NaTaOCl4 (space group C2), -2.4% biaxial strain in the (100) plane | DFT (LDA) | volume 20.3 Å³/atom
trigonal BiSCl (space group P3m1, no. 156) | r2SCAN+D3(BJ) | lowest optical phonon at the zone centre (negative if imaginary) 98.59 cm⁻¹ | mean lattice thermal conductivity at 300 K 2.582 W/(m K) | lattice thermal conductivity across the c axis at 300 K 3.394 W/(m K) | lattice thermal conductivity along the c axis at 300 K 0.958 W/(m K) | mean lattice thermal conductivity at 300 K with a single isotope of each element 2.589 W/(m K)
orthorhombic MgCd$_2$ZnTe$_4$ (space group Amm2, no. 38) | DFT-PBEsol | transverse speed of sound in a polycrystal 1.686 km/s | elastic Debye temperature 176.9 K
monoclinic Pt$_3$Ag (space group C2/m, no. 12) | HSEsol | volume 15.1 Å³/atom; vs experiment: Pt3Ag (Pm-3m): volume 14.83 Å³/atom (diffraction)
BaMg (space group Fd-3m) | DFT-r2SCAN | volume 36.5 Å³/atom
rhombohedral YIn$_3$GaN$_5$ (space group R3m, no. 160), same cell size and shape as ScIn$_3$GaN$_5$ | evGW0@r2SCAN | calculated smallest direct gap 1.042 eV
rhombohedral MgHg$_3$S$_2$Te$_2$ (space group R3m, no. 160), (0001) biaxial strain, ε = +2% | PBEsol+D3(BJ) | energy relative to the unstrained cell 5.281 meV/atom | mean in-plane stress, positive in tension 1.512 GPa
tetragonal Ag₂ZnGeS₄ (space group I-42m) | DFT-HSE06 | volume 21.8 Å³/atom
Ga4In2PSb5 (space group P3m1) | DFT-PBEsol | energy of formation -0.08 eV/atom
rhombohedral GaAlNAs (space group R3m, no. 160), same cell size and shape as GaAlNP | PET-OMAD-S (machine-learned potential) (remark: without LO-TO splitting) | top optical phonon 706 cm-1
orthorhombic CsLaLuF$_7$ (space group Amm2, no. 38) | DFT-PBEsol | shear modulus (Hill average) 20.19 GPa | Young's modulus (Hill average) 53.83 GPa | Poisson's ratio (Hill average) 0.333 | longitudinal speed of sound in a polycrystal 3.949 km/s | transverse speed of sound in a polycrystal 1.977 km/s
tetragonal LaAgOSe (space group P4/nmm, no. 129) | DFT-PBEsol | mean electron mass 0.24 m_e